DFT results

## TlNa<sub>4</sub>I<sub>5</sub> (space group Immm), Li-on-Na substitution (LiNa) (site 1 of 2), 1 in 12
hybrid DFT (HSE06) results
calculated maximum gap around the Fermi energy: 3.772 eV
calculated gap between the highest occupied and lowest unoccupied levels: 3.772 eV

## D024 TiPt3 (space group P63/mmc), Ca substituting for Pt (site 2 of 2), 1 in 24
r2SCAN+SOC results
density of states N(E) averaged over approximately E<sub>F</sub> ± 0.4 eV: 0.538 states/eV per atom

## AlCu<sub>6</sub>Ge (space group P4/mmm)
WC results
remark: doubtful: it includes the strain energy of another functional's geometry
ΔH<sub>mix</sub> relative to Cu<sub>3</sub>Ge (Pm-3m) and Cu<sub>3</sub>Al (Pm-3m): 4.216 meV/atom

## Ga<sub>3</sub>NiRh<sub>2</sub>Zr<sub>3</sub> (space group P-62m)
DFT-PBEsol results
formation energy: -0.81 eV/atom

## ordered Cs<sub>0.5</sub>Rb<sub>0.5</sub>VN<sub>2</sub> (space group F-43m)
hybrid DFT (HSE06) results
calculated E<sub>g</sub>: 1.27 eV

## AlCuPt<sub>2</sub> (space group I4/mmm), neutral missing Cu atom (VCu), 32-atom cell, from the pure elements
MACE-MPA-0 (machine-learned potential) results
defect formation energy: 0.71 eV

## ordered Zn<sub>0.375</sub>Hg<sub>0.625</sub>Se<sub>0.5</sub>Te<sub>0.5</sub> (space group Cm)
DFT (r2SCAN) results
cell volume per atom: 29.8 Å3/atom

## MgCd3Sn2O8 (space group Pm), neutral Cd-on-Mg antisite, 56-atom cell
hybrid DFT (HSE06) results
mean outward displacement of first-shell atoms from the defect site: 0.102 Å
max. displacement of host atoms: 0.123 Å

## AlGaInAs<sub>3</sub> (space group P3m1), (11-20) surface, 10.3 Å film
PBEsol+D3(BJ) results
EA: 4.12 eV

## Cu2Cr3SbSe8 (space group R-3m), neutral O interstitial, 28-atom cell
DFT (r2SCAN) results
density of states N(E) averaged over approximately E<sub>F</sub> ± 0.4 eV: 0.255 states/eV per atom
electron spin polarization in an energy window around E<sub>F</sub>: 23.11 %
cell spin magnetic moment: 16.88 μB
highest spin moment of any atom: 3.038 μB

## Mo<sub>2</sub>TaCN<sub>2</sub> (space group P-6m2), neutral missing Mo atom (VMo), 24-atom cell
DFT-PBEsol results
density of states N(E) averaged over approximately E<sub>F</sub> ± 0.4 eV: 0.296 states/eV per atom

## Ni2Al2Se5 (space group P-3m1), sheet, 1 layer
DFT (r2SCAN) results
remark: not the ground state; doubtful
density of states N(E) averaged over approximately E<sub>F</sub> ± 0.2 eV: 0.384 states/eV per atom

## SnInCu<sub>2</sub> (space group Pmmn), (001) surface, 14.2 Å film
DFT (r2SCAN) results
average nearest-neighbor distance: 2.568 Å
slab thickness d between the centres of the outermost atoms: 12.55 Å
minimum atomic pair distance r<sub>min</sub>: 2.463 Å

## Heusler SnCo<sub>2</sub>Mn, Ga-on-Sn substitution (GaSn), 12.5% Ga
PBEsol+SOC results
density of states N(E) averaged over approximately E<sub>F</sub> ± 0.4 eV: 0.483 states/eV per atom
cell spin magnetic moment: 39.19 μB
highest spin moment of any atom: 3.174 μB
maximum on-site orbital magnetic moment (absolute value): 0.032 μB

## Zr2MoB6 (space group P6/mmm), (10-10) surface, 4.6 Å film
hybrid DFT (HSE06) results
remark: doubtful: it includes the strain energy of another functional's geometry
γ<sub>surf</sub>: 2.99 J m⁻²

## RuThSi<sub>3</sub> (space group I4mm), neutral Ru-on-Th antisite defect (RuTh), 25-atom cell
HSEsol results
density of states N(E) averaged over approximately E<sub>F</sub> ± 0.4 eV: 0.279 states/eV per atom

## ZnAgCu<sub>5</sub>O<sub>8</sub> (space group Immm)
DFT-PBEsol results
remark: doubtful: the cell and its end members may not have kept one structure
ΔH<sub>mix</sub> relative to Cu<sub>6</sub>ZnO<sub>8</sub> (Fm-3m) and Ag<sub>6</sub>ZnO<sub>8</sub> (Fm-3m): 3.004 meV/atom

## CoNi5 (space group P4/mmm), (110) surface, 3.5 Å film
HSE12 results
remark: doubtful: the run may have ended in a false, metastable or unconverged electronic or spin state
E<sub>vac</sub> − E<sub>F</sub>: 4.26 eV

## SnSi<sub>2</sub>As<sub>4</sub> (space group P-42m), neutral As-on-Sn antisite defect (AsSn), 28-atom cell, from the pure elements
DFT-PBEsol results
defect formation energy: 0.49 eV

## ZnBaSeS (space group P2/m)
DFT (LDA) results
formation energy: -1.34 eV/atom

## MgCa<sub>2</sub>S<sub>3</sub> (space group Immm)
DFT-PBEsol results
cell volume per atom: 20.8 Å3/atom

## VMo4 (space group R-3m)
vdW-DF-cx results
density of states N(E) averaged over approximately E<sub>F</sub> ± 0.2 eV: 0.531 states/eV per atom

## ordered W<sub>0.5</sub>Mo<sub>1.5</sub>CuAl<sub>5</sub> (space group Cmmm)
DFT (r2SCAN) results
unit cell dimension a: 7.512 Å
cell parameter along the b axis: 16.44 Å
cell length c: 3.755 Å

## SnCa<sub>4</sub>Te<sub>5</sub> (space group I4/mmm)
DFT (LDA) results
calculated E<sub>g</sub>: 0.75 eV

## Al<sub>4</sub>Mn (space group I4/m), (110) surface, 8.8 Å film
WC results
E<sub>vac</sub> − E<sub>F</sub>: 3.91 eV

## orthorhombic bismuth trisulfide
r2SCAN+D3(BJ) results
electron effective mass: 0.49 m0
expt.: electron mass = 0.76 m_e (polycrystal, 3.4e+19 carriers per cm³, 295 K)

## HfTiNi2Si2 (space group R3m), (11-20) surface, 4.0 Å film
DFT (r2SCAN) results
γ<sub>surf</sub>: 2.37 J m⁻²

## HgCaSrAs<sub>2</sub> (space group Cmc2<sub>1</sub>)
WC results
remark: doubtful: the gap is so narrow that the bands may be crossed or inverted
calculated lowest direct bandgap: 0.127 eV

## Pt<sub>6</sub>MoMg (space group P4/mmm), neutral Mo-on-Pt antisite defect (MoPt) (next to 4 Mg and 8 Pt), 32-atom cell, from the pure elements
DFT (LDA) results
defect formation energy: 1.76 eV

## GaB<sub>4</sub>As<sub>5</sub> (space group Imm2)
DFT (r2SCAN) results
formation energy: -0.07 eV/atom

## CuBaAs (space group P6<sub>3</sub>/mmc), neutral missing As atom (VAs), 24-atom cell
rMS-RPBEl results
density of states N(E) averaged over approximately E<sub>F</sub> ± 0.4 eV: 0.390 states/eV per atom

## La3Y12Sc (space group P4/mmm), neutral La vacancy (site 2 of 2), 32-atom cell
DFT (r2SCAN) results
density of states N(E) averaged over approximately E<sub>F</sub> ± 0.4 eV: 1.616 states/eV per atom